{"formula": "In6S7", "sg": "P21/m", "xc": "r2SCAN+rVV10", "lattice thermal conductivity κ_a at 300 K from r2SCAN BTE calculations [W/mK]": 0.70, "κ_L along b at 300 K (r2SCAN, phonon BTE) [W/mK]": 1.28, "c-axis lattice thermal conductivity at 300 K from the Boltzmann transport equation with r2SCAN [W/mK]": 0.55, "cutoff MFP giving half of the total lattice thermal conductivity at 300 K by the BTE with the r2SCAN meta-GGA [nm]": 5.1, "mean κ_lat at 300 K with no phonon–isotope scattering (r2SCAN phonon BTE) [W/mK]": 0.85, "relative weight of four-phonon processes in the scattering of heat-conducting phonons at 300 K (r2SCAN Boltzmann transport) [%]": 13.7}
{"formula": "triclinic CsSb2S4", "sg": "P-1, No. 2", "xc": "r2SCAN+rVV10", "lattice thermal conductivity κ_a at 300 K from r2SCAN BTE calculations [W/mK]": 0.76, "κ_L along b at 300 K (r2SCAN, phonon BTE) [W/mK]": 1.38, "c-axis lattice thermal conductivity at 300 K from the Boltzmann transport equation with r2SCAN [W/mK]": 0.83, "cutoff MFP giving half of the total lattice thermal conductivity at 300 K by the BTE with the r2SCAN meta-GGA [nm]": 19.4, "mean κ_lat at 300 K with no phonon–isotope scattering (r2SCAN phonon BTE) [W/mK]": 0.98, "relative weight of four-phonon processes in the scattering of heat-conducting phonons at 300 K (r2SCAN Boltzmann transport) [%]": 8.5}
{"formula": "monoclinic LiGd2RuO6", "sg": "P21/c, No. 14", "xc": "r²SCAN", "remark": "without scattering by spins", "lattice thermal conductivity κ_a at 300 K from r2SCAN BTE calculations [W/mK]": 3.38, "κ_L along b at 300 K (r2SCAN, phonon BTE) [W/mK]": 3.44, "c-axis lattice thermal conductivity at 300 K from the Boltzmann transport equation with r2SCAN [W/mK]": 3.52, "mean κ_lat at 300 K with no phonon–isotope scattering (r2SCAN phonon BTE) [W/mK]": 3.52, "largest eigenvalue of κ_lat (r2SCAN, phonon BTE, T = 300 K) [W/mK]": 3.71}
{"formula": "chalcopyrite magnesium silicon phosphide", "xc": "r²SCAN", "lattice thermal conductivity κ_a at 300 K from r2SCAN BTE calculations [W/mK]": 26.69, "κ_L along b at 300 K (r2SCAN, phonon BTE) [W/mK]": 26.69, "c-axis lattice thermal conductivity at 300 K from the Boltzmann transport equation with r2SCAN [W/mK]": 26.11, "cutoff MFP giving half of the total lattice thermal conductivity at 300 K by the BTE with the r2SCAN meta-GGA [nm]": 203.1, "mean κ_lat at 300 K with no phonon–isotope scattering (r2SCAN phonon BTE) [W/mK]": 27.11, "relative weight of four-phonon processes in the scattering of heat-conducting phonons at 300 K (r2SCAN Boltzmann transport) [%]": 6.2}
{"formula": "rutile GeO2", "sg": "P42/mnm", "observed": "GeO2 (P42/mnm): thermal conductivity 52.9 W/(m K) (film, 1100 nm, along c, 300 K, time-domain thermoreflectance)", "xc": "r²SCAN", "lattice thermal conductivity κ_a at 300 K from r2SCAN BTE calculations [W/mK]": 39.02, "κ_L along b at 300 K (r2SCAN, phonon BTE) [W/mK]": 39.02, "c-axis lattice thermal conductivity at 300 K from the Boltzmann transport equation with r2SCAN [W/mK]": 62.30, "cutoff MFP giving half of the total lattice thermal conductivity at 300 K by the BTE with the r2SCAN meta-GGA [nm]": 62.0, "mean κ_lat at 300 K with no phonon–isotope scattering (r2SCAN phonon BTE) [W/mK]": 49.36, "relative weight of four-phonon processes in the scattering of heat-conducting phonons at 300 K (r2SCAN Boltzmann transport) [%]": 2.4}
{"formula": "monoclinic gallium(III) telluride", "sg": "Cc, No. 9", "observed": "Ga2Te3 (F-43m): thermal conductivity 0.013 W/(cm K), or 1.3 W/(m K); Ga2Te3 (sphalerite, F-43m): thermal conductivity 1.4 W/(m K) (approximate)", "xc": "r²SCAN", "lattice thermal conductivity κ_a at 300 K from r2SCAN BTE calculations [W/mK]": 3.52, "κ_L along b at 300 K (r2SCAN, phonon BTE) [W/mK]": 2.67, "c-axis lattice thermal conductivity at 300 K from the Boltzmann transport equation with r2SCAN [W/mK]": 3.74, "cutoff MFP giving half of the total lattice thermal conductivity at 300 K by the BTE with the r2SCAN meta-GGA [nm]": 76.9, "mean κ_lat at 300 K with no phonon–isotope scattering (r2SCAN phonon BTE) [W/mK]": 3.31, "relative weight of four-phonon processes in the scattering of heat-conducting phonons at 300 K (r2SCAN Boltzmann transport) [%]": 11.4}
{"formula": "FeSi-type OsSi", "sg": "P213", "xc": "r²SCAN", "lattice thermal conductivity κ_a at 300 K from r2SCAN BTE calculations [W/mK]": 18.01, "κ_L along b at 300 K (r2SCAN, phonon BTE) [W/mK]": 18.01, "c-axis lattice thermal conductivity at 300 K from the Boltzmann transport equation with r2SCAN [W/mK]": 18.01, "cutoff MFP giving half of the total lattice thermal conductivity at 300 K by the BTE with the r2SCAN meta-GGA [nm]": 54.0, "mean κ_lat at 300 K with no phonon–isotope scattering (r2SCAN phonon BTE) [W/mK]": 18.33, "relative weight of four-phonon processes in the scattering of heat-conducting phonons at 300 K (r2SCAN Boltzmann transport) [%]": 4.7}
{"formula": "half-Heusler ErNiBi", "xc": "r²SCAN", "lattice thermal conductivity κ_a at 300 K from r2SCAN BTE calculations [W/mK]": 11.90, "κ_L along b at 300 K (r2SCAN, phonon BTE) [W/mK]": 11.90, "c-axis lattice thermal conductivity at 300 K from the Boltzmann transport equation with r2SCAN [W/mK]": 11.90, "cutoff MFP giving half of the total lattice thermal conductivity at 300 K by the BTE with the r2SCAN meta-GGA [nm]": 36.9, "mean κ_lat at 300 K with no phonon–isotope scattering (r2SCAN phonon BTE) [W/mK]": 12.02, "relative weight of four-phonon processes in the scattering of heat-conducting phonons at 300 K (r2SCAN Boltzmann transport) [%]": 6.7}
{"formula": "orthorhombic CsNdMnS3", "sg": "Cmcm, No. 63", "xc": "r2SCAN+rVV10", "remark": "without scattering by spins", "lattice thermal conductivity κ_a at 300 K from r2SCAN BTE calculations [W/mK]": 2.66, "κ_L along b at 300 K (r2SCAN, phonon BTE) [W/mK]": 0.79, "c-axis lattice thermal conductivity at 300 K from the Boltzmann transport equation with r2SCAN [W/mK]": 1.75, "mean κ_lat at 300 K with no phonon–isotope scattering (r2SCAN phonon BTE) [W/mK]": 1.75, "largest eigenvalue of κ_lat (r2SCAN, phonon BTE, T = 300 K) [W/mK]": 2.66}
{"formula": "monoclinic AgCdInPo3", "sg": "Cm, No. 8", "xc": "r²SCAN", "remark": "without scattering by electrons; metallic, and in good metals electrons carry most of the heat; the lattice part leaves out scattering by electrons, so may be too high", "lattice thermal conductivity κ_a at 300 K from r2SCAN BTE calculations [W/mK]": 0.73, "κ_L along b at 300 K (r2SCAN, phonon BTE) [W/mK]": 0.86, "c-axis lattice thermal conductivity at 300 K from the Boltzmann transport equation with r2SCAN [W/mK]": 0.70, "mean κ_lat at 300 K with no phonon–isotope scattering (r2SCAN phonon BTE) [W/mK]": 0.77, "largest eigenvalue of κ_lat (r2SCAN, phonon BTE, T = 300 K) [W/mK]": 0.86}
{"formula": "tetragonal Cd2GeSiAs4", "sg": "I-4, No. 82", "xc": "r²SCAN", "lattice thermal conductivity κ_a at 300 K from r2SCAN BTE calculations [W/mK]": 7.21, "κ_L along b at 300 K (r2SCAN, phonon BTE) [W/mK]": 7.21, "c-axis lattice thermal conductivity at 300 K from the Boltzmann transport equation with r2SCAN [W/mK]": 6.66, "cutoff MFP giving half of the total lattice thermal conductivity at 300 K by the BTE with the r2SCAN meta-GGA [nm]": 247.0, "mean κ_lat at 300 K with no phonon–isotope scattering (r2SCAN phonon BTE) [W/mK]": 7.12, "relative weight of four-phonon processes in the scattering of heat-conducting phonons at 300 K (r2SCAN Boltzmann transport) [%]": 13.0}
{"formula": "orthorhombic Mg5VN5", "sg": "Pbcm, No. 57", "xc": "r²SCAN", "lattice thermal conductivity κ_a at 300 K from r2SCAN BTE calculations [W/mK]": 5.16, "κ_L along b at 300 K (r2SCAN, phonon BTE) [W/mK]": 4.23, "c-axis lattice thermal conductivity at 300 K from the Boltzmann transport equation with r2SCAN [W/mK]": 5.82, "cutoff MFP giving half of the total lattice thermal conductivity at 300 K by the BTE with the r2SCAN meta-GGA [nm]": 18.4, "mean κ_lat at 300 K with no phonon–isotope scattering (r2SCAN phonon BTE) [W/mK]": 5.17, "relative weight of four-phonon processes in the scattering of heat-conducting phonons at 300 K (r2SCAN Boltzmann transport) [%]": 11.0}
{"formula": "zinc-blende GaSb", "sg": "F-43m", "observed": "thermal conductivity 0.35 W/(cm K) (cubic, 298 K), thermal conductivity 40 W/(m K) (300 K)", "xc": "r2SCAN+rVV10", "lattice thermal conductivity κ_a at 300 K from r2SCAN BTE calculations [W/mK]": 37.15, "κ_L along b at 300 K (r2SCAN, phonon BTE) [W/mK]": 37.15, "c-axis lattice thermal conductivity at 300 K from the Boltzmann transport equation with r2SCAN [W/mK]": 37.15, "cutoff MFP giving half of the total lattice thermal conductivity at 300 K by the BTE with the r2SCAN meta-GGA [nm]": 462.0, "mean κ_lat at 300 K with no phonon–isotope scattering (r2SCAN phonon BTE) [W/mK]": 38.08, "relative weight of four-phonon processes in the scattering of heat-conducting phonons at 300 K (r2SCAN Boltzmann transport) [%]": 22.0}
{"formula": "cubic Mg3ZnSe4", "sg": "P-43m, No. 215", "xc": "r²SCAN", "lattice thermal conductivity κ_a at 300 K from r2SCAN BTE calculations [W/mK]": 16.21, "κ_L along b at 300 K (r2SCAN, phonon BTE) [W/mK]": 16.21, "c-axis lattice thermal conductivity at 300 K from the Boltzmann transport equation with r2SCAN [W/mK]": 16.21, "cutoff MFP giving half of the total lattice thermal conductivity at 300 K by the BTE with the r2SCAN meta-GGA [nm]": 132.5, "mean κ_lat at 300 K with no phonon–isotope scattering (r2SCAN phonon BTE) [W/mK]": 17.37, "relative weight of four-phonon processes in the scattering of heat-conducting phonons at 300 K (r2SCAN Boltzmann transport) [%]": 15.1}
{"formula": "breyite (CaSiO3)", "sg": "P-1", "observed": "thermal conductivity 2.6 W/(m K) (wollastonite, ceramic)", "xc": "r²SCAN", "lattice thermal conductivity κ_a at 300 K from r2SCAN BTE calculations [W/mK]": 2.83, "κ_L along b at 300 K (r2SCAN, phonon BTE) [W/mK]": 2.83, "c-axis lattice thermal conductivity at 300 K from the Boltzmann transport equation with r2SCAN [W/mK]": 2.82, "cutoff MFP giving half of the total lattice thermal conductivity at 300 K by the BTE with the r2SCAN meta-GGA [nm]": 19.1, "mean κ_lat at 300 K with no phonon–isotope scattering (r2SCAN phonon BTE) [W/mK]": 2.98, "relative weight of four-phonon processes in the scattering of heat-conducting phonons at 300 K (r2SCAN Boltzmann transport) [%]": 6.6}
{"formula": "monoclinic Y3BiS6", "sg": "P21/m, No. 11", "xc": "r2SCAN+rVV10", "lattice thermal conductivity κ_a at 300 K from r2SCAN BTE calculations [W/mK]": 0.68, "κ_L along b at 300 K (r2SCAN, phonon BTE) [W/mK]": 1.90, "c-axis lattice thermal conductivity at 300 K from the Boltzmann transport equation with r2SCAN [W/mK]": 0.97, "cutoff MFP giving half of the total lattice thermal conductivity at 300 K by the BTE with the r2SCAN meta-GGA [nm]": 4.5, "mean κ_lat at 300 K with no phonon–isotope scattering (r2SCAN phonon BTE) [W/mK]": 1.19, "relative weight of four-phonon processes in the scattering of heat-conducting phonons at 300 K (r2SCAN Boltzmann transport) [%]": 11.9}
{"formula": "monoclinic CaBi4O9", "sg": "P2/c, No. 13", "xc": "r²SCAN", "lattice thermal conductivity κ_a at 300 K from r2SCAN BTE calculations [W/mK]": 1.45, "κ_L along b at 300 K (r2SCAN, phonon BTE) [W/mK]": 1.37, "c-axis lattice thermal conductivity at 300 K from the Boltzmann transport equation with r2SCAN [W/mK]": 1.79, "cutoff MFP giving half of the total lattice thermal conductivity at 300 K by the BTE with the r2SCAN meta-GGA [nm]": 18.9, "mean κ_lat at 300 K with no phonon–isotope scattering (r2SCAN phonon BTE) [W/mK]": 1.55, "relative weight of four-phonon processes in the scattering of heat-conducting phonons at 300 K (r2SCAN Boltzmann transport) [%]": 10.7}
{"formula": "orthorhombic Sc2TiO5", "sg": "Cmc21, No. 36", "xc": "r²SCAN", "lattice thermal conductivity κ_a at 300 K from r2SCAN BTE calculations [W/mK]": 9.47, "κ_L along b at 300 K (r2SCAN, phonon BTE) [W/mK]": 7.71, "c-axis lattice thermal conductivity at 300 K from the Boltzmann transport equation with r2SCAN [W/mK]": 9.35, "cutoff MFP giving half of the total lattice thermal conductivity at 300 K by the BTE with the r2SCAN meta-GGA [nm]": 49.9, "mean κ_lat at 300 K with no phonon–isotope scattering (r2SCAN phonon BTE) [W/mK]": 8.86, "relative weight of four-phonon processes in the scattering of heat-conducting phonons at 300 K (r2SCAN Boltzmann transport) [%]": 8.4}
{"formula": "Ruddlesden–Popper Ba3Sn2O7", "xc": "r²SCAN", "lattice thermal conductivity κ_a at 300 K from r2SCAN BTE calculations [W/mK]": 6.30, "κ_L along b at 300 K (r2SCAN, phonon BTE) [W/mK]": 6.30, "c-axis lattice thermal conductivity at 300 K from the Boltzmann transport equation with r2SCAN [W/mK]": 3.35, "cutoff MFP giving half of the total lattice thermal conductivity at 300 K by the BTE with the r2SCAN meta-GGA [nm]": 35.0, "mean κ_lat at 300 K with no phonon–isotope scattering (r2SCAN phonon BTE) [W/mK]": 5.34, "relative weight of four-phonon processes in the scattering of heat-conducting phonons at 300 K (r2SCAN Boltzmann transport) [%]": 8.6}
{"formula": "monoclinic AgZnInSe3", "sg": "Cm, No. 8", "xc": "r²SCAN", "lattice thermal conductivity κ_a at 300 K from r2SCAN BTE calculations [W/mK]": 1.63, "κ_L along b at 300 K (r2SCAN, phonon BTE) [W/mK]": 2.06, "c-axis lattice thermal conductivity at 300 K from the Boltzmann transport equation with r2SCAN [W/mK]": 1.62, "cutoff MFP giving half of the total lattice thermal conductivity at 300 K by the BTE with the r2SCAN meta-GGA [nm]": 52.9, "mean κ_lat at 300 K with no phonon–isotope scattering (r2SCAN phonon BTE) [W/mK]": 1.80, "relative weight of four-phonon processes in the scattering of heat-conducting phonons at 300 K (r2SCAN Boltzmann transport) [%]": 31.0}
{"formula": "monoclinic Nd2GeO5", "sg": "P21/c, No. 14", "xc": "r²SCAN", "lattice thermal conductivity κ_a at 300 K from r2SCAN BTE calculations [W/mK]": 1.37, "κ_L along b at 300 K (r2SCAN, phonon BTE) [W/mK]": 1.47, "c-axis lattice thermal conductivity at 300 K from the Boltzmann transport equation with r2SCAN [W/mK]": 1.65, "cutoff MFP giving half of the total lattice thermal conductivity at 300 K by the BTE with the r2SCAN meta-GGA [nm]": 5.1, "mean κ_lat at 300 K with no phonon–isotope scattering (r2SCAN phonon BTE) [W/mK]": 1.51, "relative weight of four-phonon processes in the scattering of heat-conducting phonons at 300 K (r2SCAN Boltzmann transport) [%]": 21.1}
{"formula": "monoclinic Al2Si2O7", "sg": "P21/c, No. 14", "xc": "r²SCAN", "lattice thermal conductivity κ_a at 300 K from r2SCAN BTE calculations [W/mK]": 19.22, "κ_L along b at 300 K (r2SCAN, phonon BTE) [W/mK]": 18.90, "c-axis lattice thermal conductivity at 300 K from the Boltzmann transport equation with r2SCAN [W/mK]": 17.83, "cutoff MFP giving half of the total lattice thermal conductivity at 300 K by the BTE with the r2SCAN meta-GGA [nm]": 112.3, "mean κ_lat at 300 K with no phonon–isotope scattering (r2SCAN phonon BTE) [W/mK]": 19.02, "relative weight of four-phonon processes in the scattering of heat-conducting phonons at 300 K (r2SCAN Boltzmann transport) [%]": 6.9}
{"formula": "monoclinic AgCd2GaTe4", "sg": "Cm, No. 8", "xc": "r2SCAN+rVV10", "remark": "without scattering by electrons", "lattice thermal conductivity κ_a at 300 K from r2SCAN BTE calculations [W/mK]": 1.23, "κ_L along b at 300 K (r2SCAN, phonon BTE) [W/mK]": 1.43, "c-axis lattice thermal conductivity at 300 K from the Boltzmann transport equation with r2SCAN [W/mK]": 1.17, "mean κ_lat at 300 K with no phonon–isotope scattering (r2SCAN phonon BTE) [W/mK]": 1.28, "largest eigenvalue of κ_lat (r2SCAN, phonon BTE, T = 300 K) [W/mK]": 1.43}
{"formula": "Be2TeS", "sg": "I-42d", "xc": "r²SCAN", "lattice thermal conductivity κ_a at 300 K from r2SCAN BTE calculations [W/mK]": 30.81, "κ_L along b at 300 K (r2SCAN, phonon BTE) [W/mK]": 30.81, "c-axis lattice thermal conductivity at 300 K from the Boltzmann transport equation with r2SCAN [W/mK]": 34.62, "cutoff MFP giving half of the total lattice thermal conductivity at 300 K by the BTE with the r2SCAN meta-GGA [nm]": 360.5, "mean κ_lat at 300 K with no phonon–isotope scattering (r2SCAN phonon BTE) [W/mK]": 37.00, "relative weight of four-phonon processes in the scattering of heat-conducting phonons at 300 K (r2SCAN Boltzmann transport) [%]": 3.4}